HSE06 run on Al₃P₂As (P3m1, #156) finished: theoretical Eg^dir = 3.222 eV
HSE06@PBE run on InAlSb2 (P3m1), -0.75% uniaxial strain along [11-20] finished: theoretical Eg^dir = 0.965 eV
HSE06@PBE run on Cs₂PbZnBr₆ (I4/m, #87) finished: theoretical Eg^dir = 3.401 eV
LDA run on ZrGe2SiO8 (Cmm2) finished: theoretical Eg^dir = 2.434 eV
PBE+D3(BJ) run on InGaCdO₄ (R3m, #160), sheared by +6.75% between the [1-100] and [11-20] axes finished: theoretical Eg^dir = 0.547 eV
GW (G0W0 from PBEsol) run on wurtzite ZnS (P63mc) finished: theoretical Eg^dir = 3.182 eV [measured: band gap 3.87 eV]
HSE06 run on Sb₂O₅ (antimony(V) oxide) (P2₁/c, #14), ε_biax = +1.6% in the (100) plane finished: theoretical Eg^dir = 1.731 eV
r²SCAN run on PbSi5N8 (R-3m), +1.5% biaxial strain in the (0001) plane finished: theoretical Eg^dir = 1.492 eV
GGA-PBE run on TaNb₂VO₁₀ (Pm, #6), uniaxially strained by -1.5% along [100] finished: theoretical Eg^dir = 1.726 eV
LDA run on ordered Hf₀.₂₅Zr₀.₇₅O₂ (C222, #21), ε_biax = +1.5% in the (100) plane finished: theoretical Eg^dir = 4.089 eV
HSEsol run on Li2PbTiO4 (I-4m2) finished: theoretical Eg^dir = 2.019 eV
HSE06 run on ordered SrZr₀.₅Ti₀.₅O₃ (Amm2, #38), Amm2 starting geometry finished: theoretical Eg^dir = 4.863 eV
GW (G0W0 from PBE) run on BaLi₂Se₂ (I4/mmm, #139) finished: theoretical Eg^dir = 2.871 eV
HSE06 run on Rb2PtSi2 (P-3m1) (remark: doubtful: the step to a band edge, which was taken from another method's bands, may not hold here) finished: theoretical Eg^dir = 0.470 eV
revPBE+D3(BJ) run on B1 sodium bromide finished: theoretical Eg^dir = 4.515 eV [measured: band gap 7.5 eV (NaCl structure)]
HSE06@PBE run on vacancy-ordered double perovskite rubidium hexachlorostannate finished: theoretical Eg^dir = 3.830 eV [measured: optical gap 4.42 eV (powder, diffuse reflectance)]
GGA-PBE run on HfZr₂O₆ (P-3m1, #164) finished: theoretical Eg^dir = 3.882 eV
WC run on Al₅N₂Sb₂As (C2, #5) (remark: doubtful: the gap is so narrow that the bands may be crossed or inverted) finished: theoretical Eg^dir = 0.289 eV
GGA-PBE run on CaB₂SnO₆ (R-3, #148), P = 16 GPa finished: theoretical Eg^dir = 4.912 eV
HSE06@PBE run on ordered GaTe₀.₅Se₀.₅ (P-6m2, #187), uniaxially strained by -0.8% along [1-100] finished: theoretical Eg^dir = 0.821 eV [measured: GaTe0.5Se0.5 (alloy, monoclinic, C2/m): band gap 1.8 eV (nanostructure, photoluminescence)]
r²SCAN run on InPO₄ (indium phosphate) (P3₁21, #152), sheared by +3% between the [1-100] and [11-20] axes finished: theoretical Eg^dir = 3.881 eV
GGA-PBEsol run on GeZrO₄ (Cmmm, #65) finished: theoretical Eg^dir = 1.370 eV
TPSS run on La₃ScO₆ (R3, #146) finished: theoretical Eg^dir = 4.173 eV
HSE06@PBE run on K₂Sn₂Se₅ (C2/c, #15) finished: theoretical Eg^dir = 1.782 eV
PBE+D3 run on ordered AlSb₀.₂₅As₀.₇₅ (P-43m, #215), lattice parameters set to Ga₄SbAs₃ values finished: theoretical Eg^dir = 0.739 eV
r²SCAN run on HfSnSi₂O₈ (I-4m2, #119), ε_biax = -3.6% in the (001) plane finished: theoretical Eg^dir = 3.709 eV
HSE06@PBE run on ZrSiC₂ (R3m, #160), uniaxially strained by +2.25% along [0001] finished: theoretical Eg^dir = 1.764 eV
PBE+U run on Ba₃Ti₂SnO₉ (Cmmm, #65), sheared by +1.12% between the [010] and [100] axes finished: theoretical Eg^dir = 2.707 eV
HSE06@PBE run on ordered Mo₀.₅W₀.₅Se₂ (P-3m1, #164) finished: theoretical Eg^dir = 1.956 eV [measured: Mo0.5W0.5Se2 (alloy, P63/mmc): smallest direct gap 1.56 eV (optical absorption at room temperature)]
GFN1-xTB (tight binding) run on ordered Ge₀.₇₅Si₀.₂₅ (P-4m2, #115), ε = +2% along [001], all other strain components zero finished: theoretical Eg^dir = 0.277 eV
SCAN run on ordered GeSe₀.₅Te₀.₅ (Cm, #8), sheared by +1.2% between the [100] and [010] axes (remark: doubtful: a label or description may not fit the structure that was computed) finished: theoretical Eg^dir = 0.718 eV
PW91 run on LaLuAl₂O₆ (P-3m1, #164) finished: theoretical Eg^dir = 3.668 eV